First-principles data

PET-MAD-S 1.6+D3(BJ) (machine-learned potential) run on rhombohedral strontium hexafluoroplumbate in R-3, No. 148 finished: volume per atom = 13.4 A^3/atom; vs lab value: SrPbF6 (P42/mmc): volume 15.20 Å³/atom (diffraction)
SevenNet-0 (machine-learned potential) run on ZrTa2C3 in I4/mmm, -1.2% uniaxial strain along [100] finished: volume per atom = 11.8 A^3/atom
PBEsol run on tetragonal LaCr₂Si₂ in I4/mmm, No. 139 (remark: not the ground state) finished: volume per atom = 17.4 A^3/atom
MACE-MPA-0 (machine-learned potential) run on tetragonal UMn₂Ge₂ in I4/mmm, No. 139, +2.4% equibiaxial strain in (001) finished: volume per atom = 16.8 A^3/atom; vs lab value: unstrained UMn2Ge2 (I4/mmm): volume 17.12 Å³/atom (diffraction)
HSE06 run on orthorhombic VWB₄ in Pmmm, No. 47, uniaxial strain ε = +2% along [100] finished: volume per atom = 8.3 A^3/atom
SevenNet-l3i5 (machine-learned potential) run on orthorhombic ScTiNi in Pnma, No. 62 (remark: doubtful: it relaxed to a cell whose proportions differ from the given one's by over 8%) finished: volume per atom = 17.2 A^3/atom
r2SCAN run on Y2Pd3ZnSi4 in P-4m2, +1% biaxial strain in the (001) plane finished: volume per atom = 17.2 A^3/atom
r2SCAN run on cubic yttrium sesquicarbide in I-43d, No. 220 finished: volume per atom = 14.0 A^3/atom
HSE06 run on rhombohedral Ge₃ZnS₄ in R-3m, No. 166 finished: volume per atom = 18.9 A^3/atom
vdW-DF2 run on rhombohedral zinc indium selenide in R3m, No. 160, +2% equibiaxial strain in (0001) finished: volume per atom = 30.9 A^3/atom; vs lab value: unstrained ZnIn2Se4 (I-4): volume 26.60 Å³/atom (diffraction)
optB88-vdW run on ZrSn2S4Se2 in C2/m, -1.5% biaxial strain in the (001) plane finished: volume per atom = 24.3 A^3/atom
r2SCAN run on tetragonal Au₆NiBi in P4/mmm, No. 123 finished: volume per atom = 18.2 A^3/atom
PBEsol run on Sc5Au3 in P4/mmm finished: volume per atom = 20.3 A^3/atom
PET-OMat-S (machine-learned potential) run on hexagonal CaLa₂Ag₆ in P6/mmm, No. 191 finished: volume per atom = 24.8 A^3/atom
HSE06 run on Hf2ZrCo in Cmc21, -1.6% uniaxial strain along [100] finished: volume per atom = 19.4 A^3/atom
BEEF-vdW run on TiWRu3Co2Ni in I212121, at 8 GPa finished: volume per atom = 12.7 A^3/atom
PBEsol run on tetragonal Fe₆SnSi in P4/mmm, No. 123, uniaxial strain ε = +1.2% along [110] finished: volume per atom = 11.9 A^3/atom
PBEsol+U run on tetragonal Ca₂HfTiO₆ in I4/m, No. 87, uniaxial strain ε = +1.6% along [100] finished: volume per atom = 12.2 A^3/atom
HSE06+D3 run on orthorhombic selenium(IV) oxide in Pmc2₁, No. 26 finished: volume per atom = 14.9 A^3/atom; vs lab value: SeO2 (P42/mbc): volume 14.75 Å³/atom (286 K, diffraction)
MEAM (force field) run on orthorhombic Cr₅Fe₃ in Cmmm, No. 65 finished: volume per atom = 11.9 A^3/atom
r2SCAN run on tetragonal bismuth titanate, at 7.5 GPa finished: volume per atom = 12.0 A^3/atom; vs lab value: Bi4Ti3O12 (Fmmm) at ambient pressure: volume 12.97 Å³/atom (diffraction)
PBEsol run on hexagonal NiCo₅Ge₃ in P6₃/mcm, No. 193, at 4 GPa finished: volume per atom = 11.0 A^3/atom
HSEsol run on cubic Rh₇Ag in Fm-3m, No. 225, -2.4% equibiaxial strain in (001) finished: volume per atom = 13.3 A^3/atom
r2SCAN run on cubic Ca₈Pt in Fm-3m, No. 225 finished: volume per atom = 39.5 A^3/atom
non-SCC DFTB (tight binding) run on monoclinic silicon dioxide in Cc, No. 9 finished: volume per atom = 14.3 A^3/atom; vs lab value: volume 14.65 Å³/atom (diffraction)
HSE06 run on tetragonal ZrIr₂Pt in P4/mmm, No. 123 finished: volume per atom = 15.5 A^3/atom
r2SCAN+rVV10 run on trigonal Ti₂S₃Te in P3m1, No. 156, at 4 GPa finished: volume per atom = 19.5 A^3/atom
SevenNet-0 (machine-learned potential) run on monoclinic Ti₃B₂O in C2/c, No. 15 finished: volume per atom = 11.0 A^3/atom
r2SCAN+rVV10 run on In3GaAs3Bi in P4/mmm finished: volume per atom = 24.0 A^3/atom
PET-MAD-S 1.6 (machine-learned potential) run on monoclinic Ag₃Sn₅ in Cm, No. 8 finished: volume per atom = 24.0 A^3/atom
r2SCAN run on rhombohedral ZnIn₄P₄Se in R3m, No. 160, +0.8% equibiaxial strain in (0001) finished: volume per atom = 25.5 A^3/atom
HSE06 run on monoclinic cobalt diselenide in C2/m, No. 12, at 9 GPa finished: volume per atom = 15.7 A^3/atom; vs lab value: CoSe2 (Pa-3) at ambient pressure: volume 16.76 Å³/atom (diffraction)